Simulation summary

At the r2SCAN+U level, MgNiGe₂O₆ (C2/c, monoclinic) shows an average Mg vibrational frequency ω_av of 310 cm-1, an average Ni vibrational frequency ω_av of 219 cm-1, an average Ge vibrational frequency ω_av of 303 cm-1 and an average O vibrational frequency ω_av of 480 cm-1. According to r2SCAN+U, Mn₆OF₁₁ (C2, monoclinic) (300 K) has an a-axis lattice thermal conductivity of 3.4 W/(m K), a κ_lat (b axis) of 3.4 W/(m K) and a lattice thermal conductivity κ_l in the c direction of 2.9 W/(m K). According to r²SCAN, 1H-CaAlSi (P-6m2) has a √⟨u²⟩ per Cartesian component for Ca at 0 K of 0.054 angstrom, a √⟨u²⟩ per Cartesian component for Al at 0 K of 0.062 angstrom and a √⟨u²⟩ per Cartesian component for Si at 0 K of 0.056 angstrom. According to r²SCAN, calcite-type YbBO₃ (600 K) has a heat-carrier mean free path (median) of 11 nm, a median v_g (heat carriers) of 2.6 km/s and a median lifetime of the phonons responsible for heat conduction of 3.3 ps. According to r²SCAN, YPdF₅ (P1̄, triclinic) has a high-frequency edge of the phonon DOS of 612 cm-1, a frequency of the highest longitudinal optical (LO) mode at the Γ point of 612 cm-1, a first moment of the normalized phonon density of states of 253 cm-1, a Θ_D from the first moment of the phonon DOS of 485 K, a largest phonon band gap of 72 cm-1 and a zero-point energy of 47.0 meV per atom. At the r²SCAN level, Sc₃CuO (Cmcm, orthorhombic) shows a phonon energy ħω below which 50% of the resistivity ρ(77 K) arises of 16 meV. According to r²SCAN, CdBeS2 (Pna21) (at 600 K) has an a-axis lattice thermal conductivity of 3.0 W/(m K), a κ_lat (b axis) of 3.6 W/(m K) and a lattice thermal conductivity κ_l in the c direction of 3.3 W/(m K). According to HSE06 + spin-orbit coupling, Zn2SnSiAs4 (I-42m) has an undoped Seebeck coefficient at 600 K in the density-of-states scattering model of -445 μV K⁻¹ and an undoped Seebeck coefficient at 900 K in the density-of-states scattering model of -350 μV K⁻¹. At the r²SCAN level, LaPdAg₂ (Cmcm, orthorhombic) shows a phonon energy ħω below which 50% of the resistivity ρ(77 K) arises of 8.2 meV. At the r²SCAN level, Li₃Ta₇O₁₉ (P6₃/m, hexagonal) (remark: has imaginary modes) shows a high-frequency dielectric constant of 4.96, a refractive index of 2.23, an optical birefringence of 0.040, an optical reflectivity at photon energies below E_g of 0.145, an electronic polarizability of 45.7 Å³ per formula unit and a maximum polar-mode LO frequency ω_LO of 999 cm-1. According to r²SCAN, YHg₃ (P6₃/mmc, hexagonal) has an electron–phonon coupling constant λ of 0.60, a relative contribution of the three lowest phonon branches to λ of 24 %, a superconducting transition temperature of 1.1 K, a T_c^aniso of 1.1 K, a T_c^McMillan of 1.2 K and a superconducting transition temperature from the Allen–Dynes formula of 1.2 K. Experimentally, YHg3 (P63/mmc) has a superconducting temperature of 1 K (give or take 0.1, from the specific heat, on single crystals). At the r2SCAN+rVV10 level, BaN (C2/m) (at 300 K) shows a wavenumber below which vibrational modes carry 50% of the heat current of 40 cm-1 and a wavenumber below which vibrational modes carry 90% of the heat current of 105 cm-1. At the r²SCAN level, monoclinic NaSbS₂ (C2/c, monoclinic) shows a frequency of the most intense IR-active phonon of 128 cm-1, a band strength A of the most intense IR absorption of 533 km/mol, a total IR intensity of 1724 km/mol and a maximum polar-mode LO frequency ω_LO of 342 cm-1. At the r²SCAN level, AgSiP (R3m, rhombohedral) shows a largest longitudinal component of the piezoelectric stress tensor in any direction of 0.25 C/m2, a highest longitudinal piezoelectric charge constant d of 3.2 pC/N, a largest shear component of the piezoelectric strain tensor of 7.7 pC/N, an unsigned hydrostatic piezo coefficient d_h of 0.2 pC/N, a max. longitudinal piezo voltage constant g of 29.0 mV m/N and a maximum k_t² of 0.2 %. At the r²SCAN level, Ba₂Sc₂O₅ (C2/c, monoclinic) shows a static relative permittivity of 16.4. According to r²SCAN, Ba6Mg7H26 (Immm) (at 300 K) has a lattice contribution to the thermal conductivity along a within one grain of size 100 nm of 3.8 W/(m K), a κ_L along b in a single 100 nm grain of 2.0 W/(m K) and a lattice contribution to the thermal conductivity along c within one grain of size 100 nm of 1.6 W/(m K).